First-principles data

- MgN5Ti2V2 (#6): DFT (r2SCAN) bulk modulus 284 GPa
- Tl2RhF6 (I4/mmm): DFT (r2SCAN) density 6.70 g/cm³, energy above competing phases 19 meV/atom, cohesive energy 3.57 eV/atom
- Pd3Sb4Sc4 (#215): DFT (PBE) volume 23 Å³/atom
- NiS4Zr2 (#8): DFT (r2SCAN) energy of formation -1.6 eV/atom
- Ca2Cl2P2Sn (#166): DFT (PBE) volume 27 Å³/atom
- IO3RbSb2 (#160): DFT (r2SCAN) volume 27 Å³/atom
- Cs2CoPdF6 (I4/mmm): r2SCAN+rVV10 energy of formation -2.4 eV/atom
- Be6O3N2 (R3m): DFT (PBE) bulk modulus 208 GPa
- Cs2SiSe3 (C2/m): HSEsol volume 36 Å³/atom
- Al2NbTi3 (#139): DFT (r2SCAN) energy of formation -0.3 eV/atom
- BiTeBr (P63mc): r2SCAN+D4 density 6.47 g/cm³, energy above competing phases -38 meV/atom; vs lab value: BiTeBr (P3m1): density 6.65 g/cm³ (experimental density)
- NaO5V2 (#12): DFT (r2SCAN) volume 12 Å³/atom; vs lab value: NaO5V2 (Pmmn): volume 12.25 Å³/atom (295 K, diffraction)